Simulation summary

FeCo2Ga4 [I4/mmm]
functional: HISS
remark: doubtful: the cell isn't fully relaxed
V/N: 14.0 Å3/atom

ordered Ti3In0.5Ga0.5 [P-6m2]
functional: MS2
V/N: 17.0 Å3/atom

AlSnTe3 [P-31m], +1% biaxial strain parallel to (0001)
functional: DFT (LDA)
V/N: 30.9 Å3/atom

Cs2NaP [P63/mmc]
functional: rSCAN
V/N: 39.8 Å3/atom

SrPd4O8 [R-3m]
functional: hybrid DFT (HSE06)
V/N: 15.1 Å3/atom

CsLiNiF6 [P312]
functional: DFT (r2SCAN)
V/N: 16.2 Å3/atom

BaSrCa2Zn [P4/mmm]
functional: PBEsol+D3(BJ)
V/N: 40.3 Å3/atom

C2H3AgClN [P2_1/m], pressure: 6 GPa
functional: PBEsol+D3
V/N: 10.2 Å3/atom

NiZnSn2O6 [R3]
functional: hybrid DFT (HSE06)
V/N: 11.3 Å3/atom

In3Al3As2N3Sb [Cm]
functional: DFT (PBEsol)
V/N: 19.1 Å3/atom

LiGaSTe [I2_12_12_1]
functional: MS-PBEl
V/N: 25.1 Å3/atom

PtTiCuAl3 [Pmm2]
functional: vdW-DF-cx
V/N: 16.9 Å3/atom

ordered Ta0.75Nb0.25Se2 [R-3m]
functional: DFT (LDA)
V/N: 21.1 Å3/atom

K2PbGeBr6 [R3], pressure: 3 GPa
functional: PET-MAD-S 1.6 (machine-learned potential)
remark: doubtful
V/N: 31.4 Å3/atom

SrAg2Zn [R3m]
functional: vdW-DF-cx
V/N: 23.7 Å3/atom

NaICl2 [C2/c]
functional: MACE-MPA-0 (machine-learned potential)
V/N: 33.8 Å3/atom

ordered Mg0.25Zn0.75O [P-4m2], +1% biaxial strain parallel to (001)
functional: PET-OMat-S (machine-learned potential)
V/N: 12.4 Å3/atom

V6IrCo [Pm-3]
functional: HISS
V/N: 12.6 Å3/atom

ZnPbSn2P3Sb [P1]
functional: PBE0
V/N: 27.4 Å3/atom

Hf3In2Al [P4/mmm]
functional: rMS-RPBEl
V/N: 20.4 Å3/atom

gamma′-TaCo3, -0.75% biaxial strain parallel to (001)
functional: PET-MAD-S 1.6 (machine-learned potential)
V/N: 11.6 Å3/atom
observed: unstrained TaCo3 (Pm-3m): volume 12.36 Å³/atom (diffraction)

ZrTi2O [Imma]
functional: hybrid DFT (HSE06)
remark: doubtful: the cells may differ in a second way, such as a distortion that only some of them made, so their differences needn't come from the stated change
V/N: 14.7 Å3/atom
observed: ZrTi2O (Cmmm): volume 15.04 Å³/atom (diffraction)

MgHfN2 [I41/amd]
functional: PET-OMAD-S (machine-learned potential)
V/N: 11.0 Å3/atom

Sr4AsSbBr2 [P2/m]
functional: B1WC
V/N: 33.9 Å3/atom